Simulation summary

## InAg$_3$ [P6$_3$/mmc]
hybrid DFT (HSE06) results
remark: doubtful: it includes the strain energy of another functional's geometry
formation energy: -0.07 eV/atom

## PtCuCaSi$_2$ [I$\bar{4}$m2], -1.2% (001) biaxial strain
DFT (PBEsol) results
volume: 16.3 Å³/atom

## ZnTi$_2$ [P6$_3$/mmc], using the Ti$_2$Al cell parameters
HISS results
remark: doubtful: the cells may be in different spin or electronic states, so their differences needn't come from the stated change
magnetic moment: 0.70 μB/atom

## Ga$_2$CuLiSe$_4$ [I$\bar{4}$2m], uniaxial strain ε = +0.5% along [100]
DFT (PBEsol) results
calculated band gap: 0.50 eV

## Sn$_2$Ti$_3$Zr$_3$Si [P$\bar{6}$2m]
mBEEF results
formation energy: -0.67 eV/atom

## InNi$_2$AgSb [P3m1], using the CoNi$_2$InSb cell parameters
DFT (PBEsol) results
resistivity at 300 K: 7.6 μΩ cm

## Ga$_2$In$_2$SeS$_3$ [Pm]
r2SCAN+SOC results
calculated band gap: 1.04 eV

## CoFe$_2$ [I4/mmm], at p = 12 GPa
DFT (r2SCAN) results
remark: without LO-TO splitting
highest zone-center phonon: 356 cm-1

## PbCoRuO$_6$ [P312], at p = 4 GPa
MACE-MPA-0 (machine-learned potential) results
volume: 12.0 Å³/atom

## Pb$_5$S$_3$Te$_2$ [C2/m]
DFT (r2SCAN) results
remark: doubtful
electron effective mass: 0.16 m_e

## Ca3Ag2Cu [Cmmm]
WC results
formation energy: -0.21 eV/atom

## zircon scandium orthovanadate
hybrid DFT (HSE06) results
lowest optical phonon at the zone centre (negative if imaginary): 117.7 cm⁻¹

## SnAuPd [I4mm], using the AgAuSn cell parameters
AM05 results
density of states within about 0.2 eV of the Fermi level: 0.381 states/eV per atom

## In$_3$S$_2$ [C2/m]
HISS results
density of states within about 0.4 eV of the Fermi level: 0.124 states/eV per atom

## ZrTi2Se6 [P-3m1], -3.6% uniaxial strain along [1-100], other dimensions held
DFT (LDA) results
calculated band gap: 0.00 eV

## Hf2Pd3Ag [P4mm]
MACE-MPA-0 (machine-learned potential) results
volume: 17.7 Å³/atom

## Ir$_3$Ni [Pm$\bar{3}$m]
r2SCAN+SOC results
remark: doubtful
magnetic moment: 0.52 μB/atom

## fergusonite lanthanum orthoniobate [C2/c]
DFT (PBEsol) results
calculated band gap: 3.62 eV
experimental value: band gap = 4.35 eV (monoclinic fergusonite, powder, UV-vis diffuse reflectance)

## MgZr$_2$ScN [P4/mmm], +0.8% (001) biaxial strain
DFT (r2SCAN) results
strain normal to the (001) plane: -0.486 %

## Al$_2$LaBaGe$_2$ [P$\bar{3}$m1]
PET-OMat-S (machine-learned potential) results
elastic constant C44: 44.93 GPa
Poisson's ratio (Hill average): 0.200
longitudinal speed of sound in a polycrystal: 4.650 km/s
transverse speed of sound in a polycrystal: 2.847 km/s
elastic Debye temperature: 315.1 K

## CdAg$_2$GeSe$_3$Te [Cm]
hybrid DFT (HSE06) results
formation energy: -0.37 eV/atom

## Tl$_2$SiCl$_6$ [Fm$\bar{3}$m]
DFT (PBEsol) results
remark: without LO-TO splitting
highest zone-center phonon: 413 cm-1

## BiHgRbCl$_6$ [P312]
PBEsol+D3(BJ) results
remark: doubtful
hole mass (harmonic mean over directions): 8.416 m_e

## SiGe$_5$P$_8$ [Cc]
PET-MAD-S 1.6 (machine-learned potential) results
shear modulus (Hill average): 30.25 GPa
Young's modulus (Hill average): 74.88 GPa
Poisson's ratio (Hill average): 0.238
longitudinal speed of sound in a polycrystal: 5.015 km/s
transverse speed of sound in a polycrystal: 2.942 km/s
elastic Debye temperature: 348.2 K

## Sc4BiSb3S4 [I4mm]
r2SCAN+SOC results
volume: 23.1 Å³/atom

## Bi$_4$Al$_3$In [P3m1]
DFT (r2SCAN) results
lowest optical phonon at the zone centre (negative if imaginary): 24.04 cm⁻¹

## magnesium orthogermanate (Mg$_2$GeO$_4$) [P$\bar{3}$m1]
DFT (PBEsol) results
elastic constant C13: 60.55 GPa
elastic constant C33: 321.7 GPa
elastic constant C44: 62.85 GPa
Poisson's ratio (Hill average): 0.266
longitudinal speed of sound in a polycrystal: 7.035 km/s
transverse speed of sound in a polycrystal: 3.973 km/s
experimental value: Mg2GeO4 (Pnma): transverse speed of sound = 4.22 km/s (polycrystal, 98.3% dense, 293 K, ultrasonic); Mg2GeO4 (olivine structure, Pnma): longitudinal speed of sound = 7.31 km/s (polycrystal, bulk density 4.038 g/cm3)

## GaInNa$_2$H$_4$ [Amm2], uniaxial strain ε = +0.8% along [001]
DSH results
calculated smallest direct gap: 1.908 eV

## NbTaAsP [Pc], +0.5% (010) biaxial strain
SevenNet-l3i5 (machine-learned potential) results
energy relative to the unstrained cell: 1.006 meV/atom
mean in-plane stress, positive in tension: 1.873 GPa

## MgAs$_4$ [P2$_1$/c]
BEEF-vdW results
calculated band gap: 0.20 eV

## Sc$_2$AgAsSe$_2$ [I$\bar{4}$m2]
hybrid DFT (HSE06) results
calculated smallest direct gap: 2.425 eV

## Cu$_2$SrP$_4$ [I4/mmm]
DFT (PBEsol) results
volume: 18.1 Å³/atom